crystal  space group  case  theory  volume per atom [Å^3/atom]  observed
ordered Hf0.5Ti0.5B  Pmc21, no. 26  +2% uniaxial strain along [100]  GGA-PBEsol  11.7  -
Fe4GdBaO7  P21, no. 4  -  PBE+U  14.9  -
Mo3TaS8  Imm2, no. 44  -1% uniaxial strain along [001]  vdW-DF  20.1  -
ordered In0.25Ga0.75S  P3m1, no. 156  -  LDA  21.7  -
RuCuAl6  P-6m2  at 2.5 GPa  GGA-PBEsol  14.9  -
SnCu4N4  P-43m, no. 215  -  GGA-PBEsol  11.9  -
InAuBaAs2  P3m1, no. 156  +1.5% uniaxial strain along [0001]  rev-vdW-DF2  28.3  -
Sn2SSe3  C2  -  GGA-PBEsol  29.6  -
ordered Hf0.25Zr0.5Ti0.25O2  Cmm2, no. 35  -4.5% biaxial strain in the (001) plane  GGA-PBEsol  11.3  -
θ-Al2O3  C2/m  +0.5% uniaxial strain along [010]  GGA-PBE  9.7  unstrained Al2O3 (C2/m): volume = 9.37 Å³/atom (diffraction)
h-ScN  P63/mmc  -  optB88-vdW  13.5  ScN (Fm-3m): volume = 11.39 Å³/atom (diffraction)
ordered Cd0.75Hg0.25S  Pm, no. 6  -  Stillinger-Weber (force field)  24.9  -
Ge2BC2  I4/mmm, no. 139  -  GGA-PBEsol  11.8  -
MnCoSeTe  P3m1  -  GGA-PBEsol  16.9  -
Ti2TaZrSi4  Pmmm, no. 47  -  GGA-PBEsol  15.4  -
Fe4Mn  R-3m, no. 166  -  MACE-MPA-0 (machine-learned potential)  10.7  -
ScInGa2O6  P3m1  -  SevenNet-0 (machine-learned potential)  12.0  -
Cu2NiInF7  Imma  -  PBE+U  13.5  -
NiRuSi4  R-3m, no. 166  at 2.5 GPa  GGA-PBEsol  13.7  -
Mo3Ta3C4  P3m1, no. 156  -  PET-OMat-S (machine-learned potential)  12.3  -
SnCdO2  P4mm, no. 99  -  SevenNet-0+D3(BJ) (machine-learned potential)  15.6  -
ordered Cd0.25Zn0.75S  P3m1, no. 156  -  r²SCAN  20.9  -
TiNb  R-3m  -  GGA-PBE  18.0  -
W2O3S3  Cmm2, no. 35  at 4 GPa  r²SCAN  19.9  -